Simulation summary

Compound  Space group  System  Theory  Remark  Result  experimental value
Ag2Ga2GeO6  C2/m  at 9 GPa  HSE  without LO-TO splitting  ω<sub>max</sub>(Γ) 681 cm^-1  -
C<sub>2</sub>N<sub>2</sub>TaTi<sub>3</sub>  #123  -  GFN1-xTB (tight binding)  -  Hill-averaged shear modulus G<sub>H</sub> 160.2 GPa; Young's modulus (Voigt–Reuss–Hill average) 401.2 GPa; stiffness matrix element C11 566.0 GPa; stiffness matrix element C12 119.2 GPa; stiffness matrix element C13 132.7 GPa; stiffness matrix element C33 525.1 GPa  -
GaInSTe  #164  -  BEEF-vdW  -  wavenumber of the lowest-lying optical phonon at the Brillouin zone centre (negative if imaginary) 16.94 cm^-1  -
hafnia  #137  -  GGA-PBEsol  -  wavenumber of the lowest-lying optical phonon at the Brillouin zone centre (negative if imaginary) 78.07 cm^-1; mean high-frequency relative permittivity 5.178; average lattice thermal conductivity at 300 K 4.266 W/(m K); lattice thermal conductivity κ<sub>⊥</sub> (normal to c) at 300 K 4.644 W/(m K); c-axis phonon thermal conductivity κ<sub>ph</sub> at T = 300 K 3.510 W/(m K); mean phonon thermal conductivity κ<sub>ph</sub> at 300 K, excluding phonon-isotope scattering 4.269 W/(m K)  HfO2 (phase not stated): electronic permittivity 4 (refractive index squared), thermal conductivity 1.1 W/(m K) (298 K), thermal conductivity 1.73 W/(m K) (ceramic)
magnesium cadmium copper oxide (MgCdCu<sub>4</sub>O<sub>6</sub>)  #25  -  GGA-PBEsol  -  Hill-averaged shear modulus G<sub>H</sub> 39.88 GPa; Young's modulus (Voigt–Reuss–Hill average) 104.5 GPa; maximum phonon frequency at Γ (simulation cell) 565.9 cm^-1; mixing enthalpy with respect to Pmmn MgCu<sub>2</sub>O<sub>3</sub> and Pmmn CdCu<sub>2</sub>O<sub>3</sub> 7.062 meV atom⁻¹; Hill-averaged Poisson ratio 0.310; isotropic aggregate V<sub>P</sub> 4.803 km/s  -
4H-SiC  P63mc  -  MS0  -  atomic volume 10 Å3/atom  SiC (R3m): volume 10.36 Å³/atom (diffraction)
Ga<sub>4</sub>SeTe<sub>3</sub>  #156  strained +0.75% in shear between [0001] and [11-20]  HISS+SOC  -  computed electronic band gap 1.2 eV  -
Ba<sub>2</sub>F<sub>2</sub>OSe<sub>2</sub>V<sub>2</sub>  #139  +1.5% strain along [100], no Poisson relaxation  r²SCAN  not the ground state  maximum site-projected spin moment 2.384 Bohr magnetons; energy relative to the unstrained structure 2.024 meV atom⁻¹; σ (uniaxial, tension positive) 2.192 GPa  -